Computed values

r²SCAN predicts that Ag4AlGa3S8 (space group C2) has a mean atomic volume of 21.4 Å3/atom.
r²SCAN gives BaSrCo2O6 (space group P4/mmm) (initialized in the P4/m phase) a heat of formation of -1.93 eV per atom.
r²SCAN+D3(BJ) predicts that NbWZr2S8 (space group P3m1) (under 1 GPa pressure) has a cell parameter a of 3.388 Å, a cell parameter along the c axis of 24.19 Å, a D_calc of 4.942 g/cm^3, a ⟨d_NN⟩ of 2.500 Å, a shortest S–neighbor distance in the first coordination shell of 2.457 Å and a maximum first-shell bond length around sulfur of 2.536 Å.
vdW-DF2 predicts that Ta4Al (space group Fmmm) has a density of states within about 0.2 eV of the Fermi energy of 1.119 states/eV per atom.
PET-OMat-S (machine-learned potential) predicts that Sc5Ru4In (space group P4/mmm) has a G_H of 45.99 GPa, a VRH-averaged elastic modulus E of 121.0 GPa, a stiffness matrix element C11 of 193.6 GPa, a stiffness matrix element C12 of 80.88 GPa, a stiffness matrix element C13 of 70.36 GPa and a stiffness matrix element C33 of 159.4 GPa.
AM05 predicts that HgZn5S5Se (space group P3m1) (-2.4% uniaxial strain along [0001], other dimensions held) has a median optical transition energy of 5.688 eV.
SevenNet-0 (machine-learned potential) predicts that Ta2Ti2WRu3 (space group P4mm) has a heat of formation of -0.49 eV per atom.
vdW-DF predicts that PtTa2Te6 (space group C2/m) (under 2 GPa pressure) has a density of states within about 0.2 eV of the Fermi energy of 0.423 states/eV per atom.
r²SCAN+rVV10 predicts that Pb4HgSe2Te3 (space group I4mm) has a heat of formation of -0.43 eV per atom.
SCAN gives Bi2Si3O9 (space group P6_3/m) a theoretical energy gap of 4.19 eV.
When unstrained Sb2Se2Te (R3m) is measured, the volume is 28.79 Å³/atom (diffraction). MACE-MPA-0+D3(BJ) (machine-learned potential) predicts that Sb2Se2Te (space group R-3m) (+1% uniaxial strain parallel to [11-20]) has a mean atomic volume of 27.9 Å3/atom.
PBE0 gives InBiSb2S3Te3 (space group Cm) (Cm order with 67% unlike pairs) (remark: doubtful: it includes the strain energy of another functional's geometry) an E − E(Pm ordering) of 0.327 meV/atom.
rVV10 gives selenium (Se) (space group Cmme) (under 4.5 GPa pressure) a density of states within about 0.4 eV of the Fermi energy of 0.605 states/eV per atom.
vdW-DF2 gives InGaCl6 (space group C2) a minimum optical phonon frequency ω_min at the Γ point (imaginary modes negative) of 61.97 cm-1.
M11 gives In5Ga3As8 (space group Pmm2) a theoretical minimum direct band gap of 4.145 eV.
PET-OMAD-S (machine-learned potential) gives SrZnIn (space group C2/m) a K_0 of 39 GPa.